Computed values

At the SevenNet-l3i5 (machine-learned potential) level, α-IrV (-1.5% uniaxial strain along [100]) (remark: doubtful: it relaxed to a cell whose proportions differ from the given one's by over 8%) shows an atomic volume of 14 Å³/atom. Measurements on unstrained IrV (Cmmm) find a volume of 13.67 Å³/atom (diffraction). According to DFT-PBEsol, BeMgPH [P3m1] has an atomic volume of 12 Å³/atom.